With r²SCAN, we obtain for AgAu2Sn2 (space group P3m1, no. 156) a density of 10.95 g/cm³, a mean distance to the nearest neighbour of 2.811 Å, a lattice constant a of 4.512 Å, a lattice constant c of 6.360 Å and a mean distance from the Au site to its 11 nearest neighbours of 3.112 Å.
With r²SCAN, we obtain for Al4AsP2Sb (space group I-42m, no. 121) a density of 3.291 g/cm³, a mean distance to the nearest neighbour of 2.441 Å, a lattice constant a of 5.699 Å, a lattice constant c of 11.39 Å and a mean distance from the Al site to its 4 nearest neighbours of 2.470 Å.
Calculations on MgPbS5SeSn4 (space group Pm, no. 6) with GGA-PBEsol yield a density of 5.529 g/cm³, a mean distance to the nearest neighbour of 2.764 Å, a lattice constant a of 7.110 Å, a lattice constant b of 4.050 Å, a lattice constant c of 9.864 Å and a β of the conventional cell of 90.47 °.
With r²SCAN, we obtain for AlGa3P2Sb2 (space group Cmm2, no. 35) a density of 4.608 g/cm³, a mean distance to the nearest neighbour of 2.468 Å, a lattice constant a of 8.186 Å, a lattice constant b of 8.191 Å, a lattice constant c of 5.821 Å and a mean distance from the Sb site to its 4 nearest neighbours of 2.604 Å.
Calculations on K3TlBr4 (space group Pm-3m) with r²SCAN yield a density of 3.656 g/cm³, a mean distance to the nearest neighbour of 3.314 Å, a lattice constant a of 6.629 Å, a mean distance from K to its 6 nearest neighbours of 3.314 Å and a mean distance from Tl to its 6 nearest neighbours of 3.314 Å.
Calculations on InMgNiRh (space group Pmmm, no. 47) with r²SCAN yield a density of 8.316 g/cm³, a mean distance to the nearest neighbour of 2.678 Å, a mean distance from Mg to its 8 nearest neighbours of 2.698 Å and a mean distance from In to its 8 nearest neighbours of 2.698 Å.
Calculations on Br5ClRb2Ru (space group I4mm, no. 107) with GGA-PBEsol yield a density of 4.382 g/cm³, a mean distance to the nearest neighbour of 2.694 Å, a lattice constant a of 7.237 Å, a lattice constant c of 10.23 Å and a mean distance from the Rb site to its 12 nearest neighbours of 3.620 Å.
With r²SCAN, we obtain for MgSn3S2Se2 (space group R3m) a density of 5.084 g/cm³, a mean distance to the nearest neighbour of 2.810 Å, a lattice constant a of 4.081 Å, a lattice constant c of 40.94 Å and a mean distance from the Sn site to its 6 nearest neighbours of 2.965 Å.
With r²SCAN, we obtain for Si3SrZn4 (space group P4/mmm, no. 123) a density of 4.976 g/cm³, a mean distance to the nearest neighbour of 2.590 Å, a lattice constant a of 4.330 Å, a lattice constant c of 7.714 Å and a mean distance from the Sr site to its 16 nearest neighbours of 3.294 Å.
Calculations on HfZrCu (space group P4/mmm) with r²SCAN yield a density of 9.748 g/cm³, a mean distance to the nearest neighbour of 2.842 Å, a lattice constant a of 3.186 Å, a lattice constant c of 11.18 Å and a mean distance from the Zr site to its 13 nearest neighbours of 3.084 Å.
With r²SCAN, we obtain for Au4La3LuO4 (space group I4mm, no. 107) a density of 10.15 g/cm³, a mean distance to the nearest neighbour of 2.518 Å, a lattice constant a of 5.633 Å, a lattice constant c of 14.89 Å and a mean distance from the Au site to its 5 nearest neighbours of 3.086 Å.
Calculations on AlLaSn (space group P6_3/mmc, no. 194) with r²SCAN yield a density of 5.862 g/cm³, a mean distance to the nearest neighbour of 2.911 Å, a lattice constant a of 4.571 Å, a lattice constant c of 8.912 Å and a mean distance from the Al site to its 3 nearest neighbours of 2.639 Å.
Calculations on Al2C2Ca (space group P-3m1, no. 164) with r²SCAN yield a density of 3.021 g/cm³, a mean distance to the nearest neighbour of 2.182 Å, a lattice constant a of 3.461 Å, a lattice constant c of 6.256 Å and a mean distance from the Ca site to its 12 nearest neighbours of 2.868 Å.
With r²SCAN, we obtain for BaGeSe4Sr (space group Pm, no. 6) a density of 4.798 g/cm³, a mean distance to the nearest neighbour of 2.591 Å, a lattice constant a of 7.115 Å, a lattice constant b of 7.088 Å, a lattice constant c of 8.866 Å and a β of the conventional cell of 108.2 °.
With r²SCAN, we obtain for Ti4RhAu (space group P4/mmm) a density of 8.433 g/cm³, a mean distance to the nearest neighbour of 2.743 Å, a lattice constant a of 3.041 Å, a lattice constant c of 10.46 Å and a mean distance from the Au site to its 12 nearest neighbours of 2.906 Å.
With HSE, we obtain for AgCaPSr (space group F-43m, no. 216) a density of 4.375 g/cm³, a mean distance to the nearest neighbour of 3.203 Å, a lattice constant a of 7.396 Å and a mean distance from the P site to its 8 nearest neighbours of 3.203 Å.
Calculations on AlSnTe3 (space group P-31m, no. 162) with r2SCAN+rVV10 yield a density of 5.440 g/cm³, a mean distance to the nearest neighbour of 2.773 Å, a lattice constant a of 7.135 Å, a lattice constant c of 7.319 Å and a mean distance from the Sn site to its 4 nearest neighbours of 2.754 Å.
With r²SCAN, we obtain for chalcopyrite CuGaTe2 (space group I-42d) a density of 5.901 g/cm³, a mean distance to the nearest neighbour of 2.590 Å, a lattice constant a of 6.032 Å, a lattice constant c of 12.02 Å and a mean distance from the Te site to its 4 nearest neighbours of 2.609 Å. Experiment gives it a density of 5.99 g/cm³ (chalcopyrite) and a = 6.019, c = 11.931 Å (polycrystal, 99% dense, powder XRD).
With r²SCAN, we obtain for GeNb2SiTa2 (space group P4mm, no. 99) a density of 10.74 g/cm³, a mean distance to the nearest neighbour of 2.617 Å, a lattice constant a of 3.729 Å, a lattice constant c of 7.213 Å and a mean distance from the Nb site to its 8 nearest neighbours of 2.682 Å.
With r²SCAN, we obtain for Hf2NiSn3 (space group R-3m, no. 166) a density of 10.78 g/cm³, a mean distance to the nearest neighbour of 2.761 Å, a lattice constant a of 5.817 Å, a lattice constant c of 12.18 Å and a mean distance from the Sn site to its 6 nearest neighbours of 2.817 Å.
With r²SCAN, we obtain for CsF6HgNa (space group P3m1, no. 156) a density of 4.564 g/cm³, a mean distance to the nearest neighbour of 2.205 Å and a lattice constant a of 5.992 Å.
With r²SCAN, we obtain for MgN2Ta (space group I4_1/amd, no. 141) a density of 9.530 g/cm³, a mean distance to the nearest neighbour of 2.144 Å, a lattice constant a of 4.288 Å, a lattice constant c of 8.843 Å and a mean distance from the Ta site to its 6 nearest neighbours of 2.170 Å.
With r²SCAN, we obtain for C3SiV2Zr2 (space group Imm2, no. 44) a density of 5.746 g/cm³, a mean distance to the nearest neighbour of 2.126 Å, a lattice constant a of 4.612 Å, a lattice constant b of 4.705 Å, a lattice constant c of 9.282 Å and a mean distance from the V site to its 6 nearest neighbours of 2.298 Å.
With r²SCAN, we obtain for AgBi3Se6 (space group P-1, no. 2) a density of 7.147 g/cm³, a mean distance to the nearest neighbour of 2.712 Å, a lattice constant a of 4.374 Å, a lattice constant b of 7.322 Å, a lattice constant c of 9.141 Å and a mean distance from the Se site to its first shell of neighbours of 2.735 Å.